{"compound": "Ge2BiGaS5", "space_group": "P3m1, trigonal", "system": "under 3 GPa pressure", "method": "LDA", "volume [Å3/atom]": 18.9}
{"compound": "ordered Sr0.5Ba0.5TiO3", "space_group": "Fm-3m, cubic", "method": "GGA-PBEsol", "volume [Å3/atom]": 12.3}
{"compound": "Ti2MoN3", "space_group": "P-3m1, trigonal", "method": "SCAN", "density of states N(E) averaged over approximately EF ± 0.2 eV [states/eV per atom]": 0.497}
{"compound": "MnSe", "space_group": "I-4m2", "method": "GGA-PBEsol", "magnetic moment per atom [μB/atom]": 0.00}
{"compound": "LiAg2Bi", "space_group": "Fm-3m", "method": "LDA", "mean Fermi velocity ⟨vF⟩ [10⁵ m/s]": 7.784}
{"compound": "Ti2Ni", "space_group": "Fd-3m, cubic", "method": "PET-MAD-S 1.6 (machine-learned potential)", "volume [Å3/atom]": 14.8, "experimental value": "volume 15.11 Å³/atom (diffraction)"}
{"compound": "HfZrIrP", "space_group": "Pm, monoclinic", "system": "at the lattice parameters of HfZrCoP", "method": "GGA-PBE", "density of states N(E) averaged over approximately EF ± 0.2 eV [states/eV per atom]": 0.642}
{"compound": "Li4SrSe2I2", "space_group": "P4/mmm, tetragonal", "method": "PBE+D3", "softest optical mode frequency at q = 0 (negative if unstable) [1/cm]": 18.37}
{"compound": "I", "space_group": "Fmmm, orthorhombic", "method": "PBE+D3(BJ)", "density of states N(E) averaged over approximately EF ± 0.4 eV [states/eV per atom]": 0.526, "frequency of the highest optical mode at Γ in the computed cell [1/cm]": 150.9}
{"compound": "ordered W0.5Mo0.5O3", "space_group": "P4mm, tetragonal", "system": "under biaxial strain of -1% in the (001) plane", "method": "GGA-PBEsol", "strain energy Es [meV/atom]": 3.612, "direction-averaged in-plane stress σip (positive for tension) [GPa]": -3.987}
{"compound": "ordered Zr0.5Hf0.5TaSi", "space_group": "Amm2, orthorhombic", "system": "under 6 GPa pressure", "method": "GGA-PBE", "density of states N(E) averaged over approximately EF ± 0.2 eV [states/eV per atom]": 0.748}
{"compound": "ordered In0.25Ga0.25Sc0.5N", "space_group": "R3m, rhombohedral", "system": "under biaxial strain of +3% in the (0001) plane", "method": "LAK", "calculated smallest direct gap [eV]": 1.699}
{"compound": "TiRuO4", "space_group": "Cmmm", "system": "+2.4% shear strain between [001] and [010]", "method": "CHGNet 0.3.0 (machine-learned potential)", "strain energy Es [meV/atom]": 0.397, "shearing stress (τ) [GPa]": 0.932}
{"compound": "Si3C5", "space_group": "P-43m", "method": "WC", "softest optical mode frequency at q = 0 (negative if unstable) [1/cm]": 376.3}
{"compound": "ZrPtSe4", "space_group": "P2/m, monoclinic", "system": "under 3 GPa pressure", "method": "WC", "calculated band gap [eV]": 0.00}
{"compound": "WMoN2", "space_group": "P3m1", "system": "-0.75% biaxial strain in the (0001) plane", "method": "GGA-PBE", "density of states N(E) averaged over approximately EF ± 0.4 eV [states/eV per atom]": 0.403, "direction-averaged in-plane stress σip (positive for tension) [GPa]": -4.791}
{"compound": "MgZn5O6", "space_group": "R3, rhombohedral", "system": "under biaxial strain of -1% in the (0001) plane", "method": "GGA-PBE", "volume [Å3/atom]": 12.2}
{"compound": "PbZrN2", "space_group": "P3m1, trigonal", "method": "HSEsol", "calculated band gap [eV]": 1.53}
{"compound": "MgZn2O3", "space_group": "I-4m2, tetragonal", "system": "under biaxial strain of -2.4% in the (001) plane", "method": "SevenNet-l3i5 (machine-learned potential)", "volume [Å3/atom]": 12.2}
{"compound": "tsumoite (BiTe)", "system": "(0001) biaxial strain, ε∥ = +2.4%, ε⊥ = 0", "method": "PET-OMat-S+D3(BJ) (machine-learned potential)", "strain energy Es [meV/atom]": 10.91, "direction-averaged in-plane stress σip (positive for tension) [GPa]": 2.047}
{"compound": "rhombohedral BaTiO3", "space_group": "R3m", "system": "+3% uniaxial strain along [0001]", "method": "GGA-PBEsol", "mean transverse normal strain [%]": -0.306}
{"compound": "h-BN", "space_group": "P63/mmc", "system": "-2.4% uniaxial strain along [11-20], other dimensions held", "method": "GFN1-xTB (tight binding)", "CBM effective mass [m_0]": 0.70}
{"compound": "CuAu-ordered AlGaN2", "space_group": "P-4m2", "method": "PBE+D4", "volume [Å3/atom]": 10.9}
{"compound": "Zr4C3N", "space_group": "Pm-3m", "method": "GGA-PBE", "density of states N(E) averaged over approximately EF ± 0.2 eV [states/eV per atom]": 0.196}
{"compound": "ordered PbS0.5Se0.5", "system": "2D form", "method": "GGA-PBEsol", "calculated band gap [eV]": 1.24}
{"compound": "ordered GaP0.25As0.75", "space_group": "Amm2, orthorhombic", "system": "under biaxial strain of +1.5% in the (001) plane", "method": "r²SCAN", "direction-averaged hole mass mh (harmonic mean) [m_0]": 0.136, "strain energy Es [meV/atom]": 3.932, "direction-averaged in-plane stress σip (positive for tension) [GPa]": 1.864}
{"compound": "InVSe4", "space_group": "P2_1/c, monoclinic", "system": "magnetic ordering: ferromagnetic", "method": "LDA", "density of states N(E) averaged over approximately EF ± 0.4 eV [states/eV per atom]": 0.594, "spin polarization around the Fermi energy [%]": 13.11, "maximum local spin moment [μ_B]": 1.197}
{"compound": "Ca2NF", "space_group": "P-3m1", "method": "GGA-PBE", "remark": "doubtful", "direction-averaged hole mass mh (harmonic mean) [m_0]": 1.299}
{"compound": "zinc-blende ZnSe", "method": "GW (G0W0@PBE)", "calculated band gap [eV]": 2.11, "experimental value": "band gap 2.8 eV (0 K)"}
{"compound": "TiTaNbCo9", "space_group": "P4mm", "system": "+2% biaxial strain in the (001) plane, other dimensions held", "method": "GGA-PBE", "calculated band gap [eV]": 0.00}
{"compound": "Ag3Cl2Br", "space_group": "P-6m2, hexagonal", "method": "revPBE+D3(BJ)", "CBM effective mass [m_0]": 0.24}
{"compound": "PbBi5", "space_group": "P-62m", "system": "at 6 GPa", "method": "r²SCAN", "remark": "doubtful", "density of states N(E) averaged over approximately EF ± 0.2 eV [states/eV per atom]": 0.506}